Calculated properties

[DFT (r2SCAN)] PdAl₂ in Fm3̄m, no. 225: density of states within about 0.2 eV of the Fermi energy = 0.365 states/eV per atom, avg. Fermi velocity vF = 11.14 10⁵ m/s
[BLYP] Ni₅GeGa in P4/mmm, no. 123: density of states within about 0.2 eV of the Fermi energy = 1.052 states/eV per atom
[DFT (PBEsol)] HfAuAl in F-43m (remark: without LO-TO splitting): highest phonon wavenumber at q = 0 (without LO–TO splitting) = 260 cm⁻¹
[rVV10] CF5NS2 in P-1, at 3 GPa: mean atomic volume = 12.7 Å³ per atom [lab value: CF5NS2 (P-1) at ambient pressure: volume 15.72 Å³/atom (diffraction)]
[hybrid DFT (HSE06)] NaLiIn₂O₄ in I4̄, no. 82 (remark: doubtful: it includes the strain energy of another functional's geometry): mixing energy relative to NaInO₂ and LiInO₂ in the I4̄2d structure = 18.61 meV atom⁻¹
[hybrid DFT (HSE06)] GaAl2As3 in P3m1, +2.4% biaxial strain in the (11-20) plane, other dimensions held: computed direct band gap = 1.565 eV
[DFT (r2SCAN)] cobalt monosilicide (CoSi) in Immm, no. 71, +3.38% shear strain between [010] and [001]: density of states within about 0.2 eV of the Fermi energy = 0.514 states/eV per atom, avg. Fermi velocity vF = 3.114 10⁵ m/s, energy relative to the unstrained structure = 5.863 meV atom⁻¹, τ = 4.835 GPa
[DFT (PBEsol)] SBN50 (BaSrNb₄O₁₂) in P2/m, no. 10: ε(0) = 62.5 [lab value: Ba0.5Sr0.5Nb2O6 (alloy, P4bm): static permittivity 450 (single crystal, 298 K)]
[MACE-MPA-0 (machine-learned potential)] Y₂RuMg in P4/mmm, no. 123: mean atomic volume = 24.1 Å³ per atom
[DFT (PBEsol)] SnSi₃Ge₄ in P3m1, no. 156, at 1 GPa (remark: without LO-TO splitting): highest phonon wavenumber at q = 0 (without LO–TO splitting) = 455 cm⁻¹
[DFT (PBEsol)] Sn₂SiGe₂ in R3m, no. 160, at 2 GPa: density of states within about 0.2 eV of the Fermi energy = 0.132 states/eV per atom
[SevenNet-0 (machine-learned potential)] SrCaSi in P4₂/mmc, no. 131: bulk modulus = 33 GPa
[hybrid DFT (HSE06)] Cs2ThAu2Se4 in C2/m: CBM effective mass = 0.51 m0
[hybrid DFT (HSE06)] pyrite-type GeN2 in Pa-3, +0.5% biaxial strain in the (001) plane: computed direct band gap = 4.261 eV
[DFT (r2SCAN)] MgF2 in Pa-3, at 8 GPa (remark: without LO-TO splitting): highest phonon wavenumber at q = 0 (without LO–TO splitting) = 521 cm⁻¹ [lab value: MgF2 (rutile, P42/mnm) at ambient pressure: highest zone-centre phonon 511.2 cm⁻¹ (single crystal, 300 K, Raman spectroscopy)]
[hybrid DFT (HSE06)] NiSiP2 in C2: computed bandgap energy = 0.00 eV